Simulation summary

| formula | symmetry | system | functional | remark | formation energy per atom [eV atom⁻¹] | lab value |
|---|---|---|---|---|---|---|
| spinel Ge3N4 | - | - | PET-MAD-S 1.6 (machine-learned potential) | - | -0.08 | Ge3N4 (phase not stated): formation enthalpy = -15.1 kcal/mol (298 K) |
| WC-type VN | P-6m2 | - | PET-OMAD-S (machine-learned potential) | - | -1.41 | VN (Fm-3m): formation enthalpy = -52 kcal/mol (298 K) |
| monoclinic ordered Ta0.75Nb0.25S2 | C2/m | - | r2SCAN+rVV10 | doubtful: it includes the strain energy of another functional's geometry | -1.23 | - |
| monoclinic In3Al5P2As2Sb4 | Cm | - | PBE+D3 | - | -0.25 | - |
| orthorhombic PdTeS | Pca21 | - | LDA | doubtful: it includes the strain energy of another functional's geometry | -0.30 | - |
| tetragonal BiSrS2F | P4/nmm | - | r2SCAN+D3(BJ) | - | -2.07 | - |
| trigonal Ag3NaC2O6 | P-3m1 | - | MACE-MPA-0+D3(BJ) (machine-learned potential) | - | -1.09 | - |
| Sb4SeSTe4 | - | isolated sheet | rSCAN | doubtful: it includes the strain energy of another functional's geometry | -0.12 | - |
| rhombohedral ordered Hf0.6Zr0.4N | R-3m | - | rev-vdW-DF2 | doubtful: it includes the strain energy of another functional's geometry | -2.07 | - |
| VSn2MoO8 | Imm2 | - | LAK | doubtful: it includes the strain energy of another functional's geometry | -2.23 | - |
| tetragonal NiCoSi4 | P4/mmm | - | PBE | - | -0.43 | - |
| monoclinic MoWNb2S8 | Cm | - | SevenNet-l3i5 (machine-learned potential) | doubtful: it includes the strain energy of another functional's geometry | -0.90 | - |
| orthorhombic LaRbSi4 | C2221 | - | PBEsol | - | -0.21 | - |
| ilmenite SnCdO3 | - | - | vdW-DF | - | -1.50 | - |
| monoclinic NbGaS2Se2 | Pm | isolated sheet, 1 layer | PBE+D3(BJ) | - | -0.58 | - |
| tetragonal GeS2 | P42/nmc | - | MACE-MPA-0 (machine-learned potential) | doubtful: it includes the strain energy of another functional's geometry | -0.24 | GeS2 (phase not stated): formation enthalpy = -125.4 kJ/mol (298 K) |
| Hf2TiSi3C6 | Cm | - | PBEsol | doubtful: it includes the strain energy of another functional's geometry | -0.04 | - |
| geikielite (TiMgO3) | - | - | PBE | doubtful: it includes the strain energy of another functional's geometry | -2.98 | formation enthalpy = -1570 kJ/mol, or -3.26 eV/atom (298 K, Kubaschewski's thermochemical tables) |
| orthorhombic NiPtCo | Imm2 | - | SevenNet-l3i5 (machine-learned potential) | - | -0.05 | - |
| trigonal Cd3ZnMg2SSe5 | P3m1 | - | r2SCAN+rVV10 | - | -0.98 | - |
| CsLiS | P63/mmc | - | PBEsol | - | -1.16 | - |
| trigonal Nb2Ta2Sr5O15 | P-3m1 | - | PBE | doubtful: it includes the strain energy of another functional's geometry | -2.94 | - |
| hexagonal VBiC2 | P63mc | - | LDA | doubtful: it includes the strain energy of another functional's geometry | 1.08 | - |
| monoclinic GeSi2 | C2/c | - | PET-OMat-S (machine-learned potential) | - | 0.02 | - |
| NiPdGe2 | Pmn21 | - | optB86b-vdW | doubtful: it includes the strain energy of another functional's geometry | -0.36 | - |
| ordered Zr0.5Ti0.5Se2 | - | isolated sheet | PBE | - | -1.22 | - |
| monoclinic Nb4Zr2CaSrO16 | C2 | - | WC | doubtful: it includes the strain energy of another functional's geometry | -3.02 | - |
| orthorhombic Ga2In4P3Sb3 | Pmm2 | - | PBEsol | - | -0.11 | - |
| tetragonal Ga2PtFe | P4/mmm | - | PBEsol | - | -0.36 | - |
| orthorhombic V2ZrC3 | Immm | - | PBEsol | - | -0.52 | - |
| orthorhombic VTl3Se2S2 | Fmm2 | - | TPSS | doubtful: it includes the strain energy of another functional's geometry | -0.56 | - |
| monoclinic ReWSe4 | Cm | isolated sheet, 1 layer | PBE+D3(BJ) | - | -0.22 | - |